Calculated properties

Task: estimate the DFT-PBE result for CuNi3 in Pm-3m.
Answer: mean Fermi velocity 2.798 10⁵ m/s and largest spin moment on one atom 0.516 μB

Q: What does DFT (LDA) give for CsCl-type AlIr?
A: The mean Fermi velocity is 4.241 10⁵ m/s.

Task: estimate the WC result for PtPb in P63/mmc (remark: doubtful).
Answer: mean Fermi velocity 7.398 10⁵ m/s

Q: What does vdW-DF-cx give for VC2 in #191 (on the lattice of VB2) (remark: doubtful)?
A: The mean Fermi velocity is 5.388 10⁵ m/s.

Task: estimate the DFT (LDA) result for hcp cobalt (remark: doubtful).
Answer: mean Fermi velocity 3.225 10⁵ m/s

Q: What does DFT-PBE give for AlAgCo in #107 (+0.8% uniaxial strain along [001])?
A: The mean Fermi velocity is 4.372 10⁵ m/s, the energy relative to the unstrained cell is 0.185 meV/atom and the uniaxial stress, positive in tension is 0.542 GPa.

Q: What does rev-vdW-DF2 give for WTiN2 in #187?
A: The mean Fermi velocity is 2.434 10⁵ m/s.

Task: estimate the DFT-PBEsol result for MnTe in P63/mmc (-1% biaxial strain in the (0001) plane).
Answer: mean Fermi velocity 3.209 10⁵ m/s, largest spin moment on one atom 3.531 μB, energy relative to the unstrained cell 1.299 meV/atom and mean in-plane stress, positive in tension -0.725 GPa
In experiments on MnTe (P63/mmc), the ordered moment is 4.62 μB (for Mn, at 2 K, by neutron diffraction, on a single crystal).